Calculations on Na2Cu5S5 (R3m) with r²SCAN yield a V/N of 17.1 A^3/atom.

Calculations on ZnHfO2F2 (P2/c) with r²SCAN+rVV10 yield a V/N of 12.0 A^3/atom.

With r²SCAN, we obtain for AlPO4 (C2) a V/N of 16.2 A^3/atom. Experiment gives it a volume of 15.72 Å³/atom (diffraction).

Calculations on Cs2P4O11 (C2) with r²SCAN yield a V/N of 18.4 A^3/atom.

Calculations on chalcopyrite CuBSe2 with r²SCANh yield a V/N of 16.9 A^3/atom.

With r²SCAN+rVV10, we obtain for Rb2LiRhBr6 (P-3m1) a V/N of 28.8 A^3/atom.

Calculations on MnCrGeO6 (C2/m) with r²SCAN+U yield a V/N of 9.4 A^3/atom.

Calculations on TlYSe2 (R-3m) with HSE yield a V/N of 29.2 A^3/atom.

Calculations on Rb2NiVF6 (Fm-3m) with r²SCAN yield a V/N of 14.0 A^3/atom.

With r²SCAN, we obtain for Mo2CoP2 (Pnma) a V/N of 13.3 A^3/atom.

With r²SCAN+U+rVV10, we obtain for LiMnF4 (P21/c) a V/N of 10.7 A^3/atom.

With HSE, we obtain for Ag5F3 (R32) a V/N of 19.5 A^3/atom.